Calculated properties

Crystal & Symmetry & System & Theory & Theoretical E_gap [eV] & experimental value \\
\hline
Al₂Ca₃Ge₃O₁₂ & Ia-3d, #230 & - & r2SCAN meta-GGA & 4.51 & optical gap 6.0 eV (garnet, approximate, absorption edge near 210 nm, diffuse reflectance) \\
GeO₆SSe & P2₁3, #198 & - & HSE06 hybrid DFT & 4.78 & - \\
O₃₂Sb₂Sn₂₃Sr₇ & P1, #1 & spin-unpolarized & HSE06 hybrid DFT & 1.13 & - \\
Ni₇PdW₂ & C2/m, #12 & - & r2SCAN meta-GGA & 0.00 & - \\
Mg3(PO4)2 & P21/c & - & HSEsol & 6.58 & - \\
BiF₈In & C2, #5 & - & HSE06+D3 & 3.60 & - \\
BeSe₂Zn & Pmn2₁, #31 & - & HSEsol & 3.10 & - \\
Hf₂O₆Ti & Pbcn, #60 & - & r2SCAN+U & 3.95 & - \\
zinc-blende beryllium polonide & - & - & HSE06 with spin-orbit coupling & 1.36 & - \\
Li23CuHf12O36 & C2 & - & HSE06 hybrid DFT & 3.87 & - \\
Sn3GeO8 & C2/c & - & HSE06 hybrid DFT & 3.23 & - \\
TiSnO3 & P6322 & - & r2SCAN+rVV10 & 1.05 & TiSnO3 (R-3): band gap 1.82 eV (powder, diffuse reflectance) \\